FeSbO3 (P2/c)
functional: r²SCAN
calculated Eg: 2.5 eV

K4Nb2S11 (C2)
functional: HSE06
calculated Eg: 2.4 eV

Br6 La1 Na3 (P3̄1c, no. 163)
functional: r2SCAN+rVV10
calculated Eg: 4.6 eV

Hg1 Te1 Th1 (P4/nmm, no. 129)
functional: HSE06
calculated Eg: 0.0 eV

calcium silicon nitride (P3₁21, no. 152)
functional: r²SCAN
calculated Eg: 4.0 eV
lab value: CaSiN2 (orthorhombic, Pbca): optical gap = 4.16 eV (powder, diffuse reflection spectrum)

Ba1 Be2 Se3 (Cmcm, no. 63)
functional: HSE06
calculated Eg: 3.3 eV

P2 Sr1 Zn2 (P3̄m1, no. 164)
functional: HSEsol
calculated Eg: 1.4 eV
lab value: band gap = 1.7 eV (powder, diffuse reflectance)

lithium metaborate (Cmc2₁, no. 36)
functional: HSE06
calculated Eg: 7.0 eV
lab value: LiBO2 (P21/c): optical gap = 7.56 eV (vacuum-UV transmission cutoff)